Simulation summary

Compound; Symmetry; Case; Method; Average volume per atom [Å^3/atom]; experimental value
Bi5Sb3O14; P-1; -; GGA-PBEsol; 15.1; -
MnPt₃Co₂; Pmm2, no. 25; -; GGA-PBEsol; 13.3; -
MoRhNiAg; P4mm, no. 99; -; GGA-PBEsol; 13.8; -
Ti5MoCo4; P4/mmm; -; EAM (force field); 14.7; -
RhPt₂Cu₄Ni; I4/mmm, no. 139; -0.5% (001) biaxial strain; r2SCAN+SOC; 12.7; -
Ba₃ZrTi₂O₉; Pmm2, no. 25; external pressure of 6 GPa; PET-OMat-S+D3(BJ) (machine-learned potential); 13.2; -
Ba2SmMnS5; Cmc21; -; GGA-PBE; 27.1; -
Ga3BAs4; Cm; -; SevenNet-l3i5+D3(BJ) (machine-learned potential); 19.8; -
Sc5Sb4Se; Immm; -; MACE-MPA-0 (machine-learned potential); 24.6; -
Cd₂BiSbO₆; R3̄, no. 148; -; HSE; 13.7; -
platinum(II) sulfide (PtS); P4₂/mmc, no. 131; -; DFT-LDA; 18.1; volume = 18.36 Å³/atom (diffraction)
ordered TiS₀.₂Se₁.₈; P3m1, no. 156; -; rVV10; 22.1; -
NbW₂Ge₂Si₄; Fmm2, no. 42; [010] axis strained uniaxially by -1.5%; r²SCAN; 14.2; -
ordered SnZnTe₀.₅S₀.₅Se; P3m1, no. 156; -; optPBE-vdW; 29.7; -
ordered PbS₀.₂₅Se₀.₅Te₀.₂₅; R3m, no. 160; R3m site ordering, fraction of unlike pairs = 10%; GGA-PBEsol; 28.9; -
Co₂NiAl; P4/mmm, no. 123; -; HSE; 11.7; -
VPtS₃Se; P3m1, no. 156; spin-polarized, FM; r2SCAN+D3(BJ); 19.1; -
SrCaIrPtSn₄; Amm2, no. 38; +0.5% (001) biaxial strain; HISS; 23.3; -
RuPt; P4/mmm, no. 123; -; r²SCAN; 14.4; -
Sc₄Co₂Cu; R3̄m, no. 166; -; GGA-PBEsol; 16.8; -
KInCl₃; R3, no. 146; -; GGA-PBEsol; 30.6; -
Rh₂Al₃; P3̄m1, no. 164; -; r²SCAN; 15.3; -
PdAuCu₃In; P3m1, no. 156; -; PET-OMat-S (machine-learned potential); 15.0; -
Ga₂AlN₂P; P3m1, no. 156; external pressure of 5 GPa; rMS-RPBEl; 13.5; -